Li6BeZrF12 (I41/amd): theory against experiment

Volume: expt.: 10.05 Å³/atom (diffraction) | calculated: DFT (r2SCAN) 9.84 Å³/atom
Density: expt.: 3.06 g/cm³ (single crystal, X-ray density) | calculated: DFT (r2SCAN) 3.12 g/cm³